Formula & Symmetry & Case & Theory & Mean atomic volume [Å^3/atom] & measured \\
\hline
Hf2VO6 & P-3m1, #164 & - & DFT-PBEsol & 10.0 & - \\
Bi4Sb2Te5Se & P3m1, #156 & - & PBE+D3(BJ) & 32.0 & - \\
LaYAl2O6 & R32 & +2.4% biaxial strain in the (0001) plane & MACE-MPA-0 (machine-learned potential) & 11.2 & - \\
Na2Te & P63/mmc & at 0.5 GPa & DFT-PBE & 27.7 & Na2Te (Fm-3m) at ambient pressure: volume 32.60 Å³/atom (diffraction) \\
ZrSiC2 & P3m1, #156 & P3m1 site ordering, fraction of unlike pairs = 38% & DFT-PBE & 13.5 & - \\
Sr2TiSnO6 & Fm-3m, #225 & (110)-plane biaxial strain: +1% & DFT-PBE & 13.2 & - \\
BaSnPCl & R3m, #160 & - & DFT-PBEsol & 30.9 & - \\
bcc lead & - & - & optB86b-vdW & 30.8 & Pb (Fm-3m): volume 30.32 Å³/atom (diffraction) \\
rock-salt HgTe & Fm-3m & started as R-3m & DFT-PBEsol & 27.1 & HgTe (F-43m): volume 33.50 Å³/atom (diffraction) \\
TaAl2 & Cmmm, #65 & - & SevenNet-l3i5 (machine-learned potential) & 16.3 & - \\
osmium tetroxide & C2/c, #15 & - & r2SCAN+D3(BJ) & 15.1 & OsO4 (C2): volume 16.43 Å³/atom (diffraction) \\
YGaAl2N4 & P-42m, #111 & -1% uniaxial deformation along [001] & PET-OMAD-S (machine-learned potential) & 12.4 & - \\